Simulation summary

According to PBEsol, Mn (manganese) (space group Im-3m) (remark: not the ground state) has a magnetic moment of 0.76 Bohr magnetons per atom. According to PBEsol, the potassium copper titanium nitride KCuTiN₂ (space group P-4m2) (under biaxial strain of +1% in the (001) plane) has an electron effective mass m* of 0.45 m_e. At the HSE06@PBE level, rock-salt barium selenide (space group Fm-3m) shows a calculated band-gap energy of 2.81 eV. In experiments on it, the band gap is 3.42 eV (NaCl type, single crystal, 2 K, indirect, X conduction band to Gamma valence band). At the r²SCAN level, wurtzite aluminum antimonide shows a bulk modulus B of 56 GPa. Measurements on AlSb (zincblende, F-43m) find a bulk modulus of 58 GPa. According to r²SCAN, the indium gallium telluride InGaTe₂ (space group I222) has a lattice constant a of 6.990 Å, a unit-cell parameter b of 8.369 Å, a c of 8.478 Å, a mass per unit volume of 5.889 g/cm³, an average nearest-neighbor distance of 2.886 Å and a shortest Ga–neighbor distance in the first coordination shell of 2.660 Å. According to MACE-MPA-0 (machine-learned potential), Ga4C (space group P-43m) has a ΔE_f of 0.43 eV per atom. According to Stillinger-Weber (force field), Hg2SeTe (space group R3m) has an average volume per atom of 30.8 Å3/atom. According to PBE, HfGeSiO₆ (space group P2) has a ΔE_f of -2.47 eV per atom. According to rev-vdW-DF2, CdI2-type FeBr2 (space group P-3m1) (+0.5% uniaxial strain along [11-20]) has an average lateral strain of -0.111 %. At the LDA level, HfZrBr3Cl3 (space group P31m) (remark: doubtful: the average over energy may be far from the value at the Fermi level itself, and can even change the other way) shows a near-Fermi-level density of states (DOS, window half-width ≈ 0.2 eV) of 0.376 states/eV per atom. At the PBEsol level, Ta3W2C5 (space group R-3m) shows a near-Fermi-level density of states (DOS, window half-width ≈ 0.2 eV) of 0.326 states/eV per atom. At the r²SCAN level, Co₃Ag intermetallic (space group P-6m2) shows a magnetic moment of 1.33 Bohr magnetons per atom. At the r²SCAN+rVV10 level, TiSiC₂ (space group P3m1) (under biaxial strain of -0.75% in the (0001) plane) shows an average volume per atom of 11.5 Å3/atom. At the PBEsol level, alpha-silicon nitride (space group P31c) (under biaxial strain of -0.8% in the (0001) plane) shows a lattice constant a of 7.709 Å, a c of 5.660 Å, a mass per unit volume of 3.199 g/cm³, an average nearest-neighbor distance of 1.726 Å, a shortest Si–neighbor distance in the first coordination shell of 1.722 Å and a distance from Si to its farthest first-shell neighbor of 1.749 Å. When unstrained Si3N4 (α, P31c) is measured, a = 7.75, c = 5.618 Å and the density is 3.2 g/cm³ (300 K). According to LDA, Pb₂ZrTiO₆ (PZT 50/50) (space group Pmm2) (remark: doubtful) has a hole eff. mass (directional harmonic avg.) of 0.481 m_e. At the PET-OMat-S (machine-learned potential) level, AlN (aluminum nitride) (space group P6₃/mmc) (initialized in the NiAs-type phase) shows a relative energy vs. the P63/mmc polymorph of 219.3 meV atom⁻¹. At the r²SCAN level, Pb3ZrTi2O9 (space group Pm) (remark: doubtful) shows an electron effective mass m* of 1.06 m_e. At the PBE level, the lithium calcium indium fluoride LiCaInF₆ (space group P-31c) shows a mass per unit volume of 3.675 g/cm³, an average nearest-neighbor distance of 2.107 Å, a lattice constant a of 5.366 Å, a c of 9.995 Å and an average nearest-neighbor distance at the 6-coordinate In site of 2.101 Å. According to PBE+D3(BJ), the magnesium zinc chloride MgZnCl₄ (space group P2/m) has a Voigt–Reuss–Hill shear modulus of 12.48 GPa, a Hill-averaged Young's modulus of 31.89 GPa and a Poisson's ratio (Hill) of 0.278. According to PBE, LaScO₃ (lanthanum scandate) (space group R-3c) has a hole eff. mass (directional harmonic avg.) of 0.837 m_e. According to SevenNet-l3i5 (machine-learned potential), RhCu2Al2 (space group R3m) has a single-crystal elastic constant C44 of 48.19 GPa, a Poisson's ratio (Hill) of 0.352, a polycrystalline longitudinal elastic wave velocity v_l of 5.582 km s⁻¹, a polycrystalline shear wave velocity of 2.670 km s⁻¹ and a θ_D^el of 372.6 K. According to PET-OMAD-S+D3(BJ) (machine-learned potential), wurtzite GaSb (space group P63mc) (+0.5% biaxial strain in the (0001) plane) has an average volume per atom of 27.7 Å3/atom. According to PBE, Ru2GeSi (space group P21) (-2.25% uniaxial strain along [010]) has a ΔE vs. the undeformed cell of 3.819 meV atom⁻¹ and a uniaxial stress (tension positive) of -3.982 GPa. According to MACE-MPA-0 (machine-learned potential), Pd₃AuBiSn intermetallic (space group P3m1) (remark: without LO-TO splitting) has a maximum zone-center phonon frequency (no LO-TO splitting) of 131 cm⁻¹. According to PBE0, the hafnium titanium oxide Hf₂TiO₆ (space group Immm) (lattice parameters set to Hf₂ZrO₆ values) has a calculated band-gap energy of 3.82 eV. According to PBE, an ultrathin sheet of tungsten vanadium molybdenum oxide WV₂MoO₁₀ (under an in-plane biaxial strain of -0.5%) has a largest atomic spin magnetic moment of 0.888 Bohr magnetons, a ΔE vs. the undeformed cell of 0.264 meV atom⁻¹ and an average in-plane stress σ_2D (+ tensile, − compressive) of -0.130 N/m. According to r²SCAN, the cobalt platinum nickel silicide CoPt₂NiSi₂ (space group R3m) (at 12 GPa) has an average volume per atom of 13.5 Å3/atom. At the LDA level, BN (boron nitride) (space group Fmm2) (uniaxial [001] strain of -2%) shows a calculated lowest direct band-gap energy E_dir of 4.448 eV. Measurements on BN (hexagonal (h-BN), P63/mmc) find a smallest direct gap of 6.45 eV (film, doped, 300 K, photocurrent excitation spectroscopy). At the PBEsol level, the zirconium rhenium silicide ZrReSi (space group P-62m) (at 3 GPa) shows a near-Fermi-level density of states (DOS, window half-width ≈ 0.2 eV) of 0.271 states/eV per atom. According to r²SCAN, the titanium hafnium molybdenum carbide Ti₂HfMoC₄ (space group C2/m) (uniaxial [010] strain of +2.4%) has a distance from Hf to its farthest first-shell neighbor of 2.262 Å and an average lateral strain of -0.494 %. According to PBE0@PBE, rock-salt potassium fluoride (under biaxial strain of +0.8% in the (001) plane) has a calculated lowest direct band-gap energy E_dir of 9.096 eV. When unstrained KF (rock salt, Fm-3m) is measured, the band gap is 10.8 eV (mostly low-temperature values). According to PBE, Zn3P2O8 (space group C2/c) has a hole eff. mass (directional harmonic avg.) of 3.435 m_e.